DFT results

## SnSiO4 (space group Cmmm)
DFT-PBEsol results
total (electronic + ionic) dielectric constant: 12.9

## hexagonal NbMoN2 (space group P63/mmc)
PET-OMAD-S (machine-learned potential) results
remark: without LO-TO splitting
top zone-centre optical mode: 580 1/cm

## CsSnI2Br perovskite (space group P4/mmm)
MACE-MPA-0 (machine-learned potential) results
incompressibility: 18 GPa

## monoclinic CuGaW2O8 (space group P2)
DFT-HSE06 results
calculated bandgap: 1.37 eV

## orthorhombic LuBi2 (space group Cmce)
MACE-MPA-0 (machine-learned potential) results
incompressibility: 53 GPa

## ScTaAl2 (space group Pmn21), +2% biaxial strain in the (001) plane
LDA (VWN) results
electronic density of states near the Fermi level (within about 0.2 eV): 0.647 states/eV per atom

## InGaAl2O6 (space group R3), R3 order with 62% unlike pairs
MS2 results
calculated bandgap: 3.46 eV

## trigonal W2S3Se (space group P-3m1)
optB88-vdW results
remark: doubtful: it includes the strain energy of another functional's geometry
ΔE_f: -0.92 eV per atom

## rutile HfO2
DFT-PBE results
ΔE_f: -3.52 eV per atom
experiment: HfO2 (phase not stated): formation enthalpy -271 kcal/mol (298 K)

## tetragonal K3TaO8 (space group I-42m), (001) in-plane biaxial strain of +1.6%
DFT-r2SCAN results
volume: 15.4 Å³ per atom

## Ba4InNbO8 (space group C2/m), +2% biaxial strain in the (100) plane
DFT-PBE results
volume: 17.4 Å³ per atom

## Be3InPAs2 (space group P-6m2)
PET-OMat-S (machine-learned potential) results
remark: without LO-TO splitting
top zone-centre optical mode: 572 1/cm

## CsCl-type CsI (space group Pm-3m)
optB88-vdW results
electron effective mass: 0.28 m_e
experiment: electron mass 0.96 m_e (CsCl type, polaron mass)

## orthorhombic KAlRu2O6 (space group Imm2), (001) in-plane biaxial strain of -1%
DFT-PBEsol results
E(ε) − E(0): 2.059 meV per atom
average in-plane stress (tensile positive): -2.886 GPa

## wurtzite BAs, (0001) in-plane biaxial strain of -2.4%
DFT-PBEsol results
lowest optical-branch frequency at the BZ center (negative for an imaginary mode): 131.1 1/cm
average high-frequency dielectric constant: 9.640

## ScB5N6 (space group P3m1), on the lattice of AlB5N6
DFT (LDA) results
remark: doubtful
electronic density of states near the Fermi level (within about 0.4 eV): 0.103 states/eV per atom

## rhombohedral Rb3CuO2 (space group R-3c)
SevenNet-0 (machine-learned potential) results
incompressibility: 23 GPa

## rhombohedral MoSTe (space group R3m)
DFT (LDA) results
remark: without LO-TO splitting
top zone-centre optical mode: 416 1/cm

## Ce2SnO6 (space group P-3m1)
DFT (LDA) results
calculated minimum vertical band gap: 1.681 eV

## Ti2SSe3, sheet
DFT-PBEsol results
remark: doubtful
ionization potential (IP): 6.05 eV

## tetragonal HfZrO4 (space group P-4m2), +1.5% [001]/[110] shear strain
GW (G₀W₀@PBE) results
calculated bandgap: 5.92 eV

## rhombohedral Sb2Se3
SevenNet-0+D3(BJ) (machine-learned potential) results
incompressibility: 44 GPa
experiment: Sb2Se3 (Pnma): bulk modulus 30 GPa (powder, pressure-volume equation of state)

## Ga2AlPAs2 (space group P3m1), +1.5% biaxial strain in the (11-20) plane
GFN1-xTB (tight binding) results
E(ε) − E(0): 3.688 meV per atom
average in-plane stress (tensile positive): 1.740 GPa

## GaIn2NAs2 (space group I-4m2)
DFT-PBE results
remark: without LO-TO splitting
top zone-centre optical mode: 391 1/cm

## tetragonal PrSbTe (space group P4/nmm)
DFT-PBE results
spin polarization ratio near the Fermi energy: 86.34 %
max. atomic spin moment m_s: 1.919 μ_B

## elpasolite Cs2NaYCl6
PET-MAD-S 1.6 (machine-learned potential) results
longitudinal sound speed in the polycrystalline material: 3.450 km s⁻¹
S-wave velocity of the polycrystalline material: 1.995 km s⁻¹
Debye temperature Θ_D from the average sound velocity: 209.8 K

## orthorhombic Na2FeO4 (space group Cmcm), magnetic moments reversed on every other (001) plane
DFT-PBE results
max. atomic spin moment m_s: 1.230 μ_B
energy relative to the ferromagnetically initialized state: -11.11 meV per Fe atom

## tetragonal GeSi5 (space group I-4m2)
GFN1-xTB (tight binding) results
lowest optical-branch frequency at the BZ center (negative for an imaginary mode): 95.89 1/cm

## tetragonal Al5P3As2 (space group I-4m2)
PET-OMat-S+D3(BJ) (machine-learned potential) results
volume: 21.2 Å³ per atom

## ZrTiO4 (space group Cmmm), +3.6% biaxial strain in the (001) plane, other dimensions held
DFT (LDA) results
mean nearest-neighbor separation: 2.020 angstrom
shortest Ti nearest-neighbour distance: 1.999 angstrom
longest Ti–X distance (X = first-shell neighbor): 2.020 angstrom

## cubic Sn3As2 (space group Pn-3m)
DFT (LDA) results
electronic density of states near the Fermi level (within about 0.2 eV): 0.338 states/eV per atom

## WMoSi4 (space group Cmme)
DFT-PBE results
ΔE_f: -0.41 eV per atom